DFT results

Task: estimate the DFT-r2SCAN result for cubic spinel cadmium indate.
Answer: energy of formation -1.72 eV per atom

Experiment gives the (110) surface of ZnTe (F-43m) an ionisation energy of 5.76 eV ((110) face).
Task: estimate the DFT-PBEsol result for the (110) surface of ZnTe (space group F-43m) (13.1 Å film).
Answer: ionization potential 5.23 eV

Q: What does HSE06@PBE give for an atomically thin sheet of InGa5Se6 (space group Cm) (layer number N = 1)?
A: The calculated smallest direct gap is 2.817 eV.

Task: estimate the GLLB-SC result for WTeS (space group Cm).
Answer: hole mass (harmonic mean over directions) 1.115 m_e

Task: estimate the PBE+D3(BJ) result for Br incorporated on the Se sublattice in Al2SeS (space group P-6m2) (substitution level 1/8) (remark: doubtful: the moment doesn't fit the electron count, so bands are partly filled on this k-mesh).
Answer: net spin moment of the cell 0.852 μB and largest spin moment on one atom 0.042 μB

Q: What does DFT-PBE give for the (001) surface of alpha-MoSi2 (space group I4/mmm) (7.8 Å film) (remark: doubtful: it includes the strain energy of another functional's geometry)?
A: The surface energy is 2.30 J/m².

Task: estimate the DFT (LDA) result for an atomically thin sheet of MgHgI4 (space group P21/m) (layer number N = 1).
Answer: ionization potential 6.08 eV

Task: estimate the DFT-PBEsol result for the (010) facet of Cu3AlIn2O6 (space group C2/m) (film 14.2 angstroms in thickness).
Answer: surface energy 1.09 J/m²

Q: What does rev-vdW-DF2 give for LaAsI6 (space group R3)?
A: The mean electron mass is 1.52 electron masses.

Task: estimate the r2SCAN+rVV10 result for TiNbO4 (space group I-4m2) (remark: doubtful).
Answer: density of states within about 0.4 eV of the Fermi level 0.411 states/eV per atom and spin polarisation near the Fermi level 63.68 %

Task: estimate the DFT-PBEsol result for the (001) facet of Ge2Si (space group C2/c) (slab thickness 16.2 Å, H-passivated).
Answer: electron affinity 3.74 eV

Task: estimate the PET-OMat-S (machine-learned potential) result for InGaAlP3 (space group Imm2) (remark: without LO-TO splitting).
Answer: top optical phonon 419 cm⁻¹

In the lab, MoTe2 (P63/mmc) shows a volume of 24.96 Å³/atom (diffraction).
Task: estimate the PBE+D3(BJ) result for molybdenum ditelluride (space group P21/m).
Answer: volume 24.2 Å³ per atom

Q: What does DFT-PBE give for the (101) facet of Rh2Cu (space group I4/mcm) (film 9.1 angstroms in thickness)?
A: The density of states within about 0.2 eV of the Fermi level is 1.741 states/eV per atom, the spin polarisation near the Fermi level is -1.35 % and the largest spin moment on one atom is 0.177 μB.

Task: estimate the RPBE result for Al incorporated on the Si sublattice (site 2 of 3) in Ti4Si3Ge (space group P2/m) ((001) biaxial strain ε∥ = -1% (ordered-cell indexing), 16.7% Al).
Answer: density of states within about 0.4 eV of the Fermi level 0.642 states/eV per atom

Q: What does DFT-PBE give for the (11-20) facet of TaSi2C2Sn (space group P3m1) (film 9.3 angstroms in thickness)?
A: The surface energy is 1.41 J/m².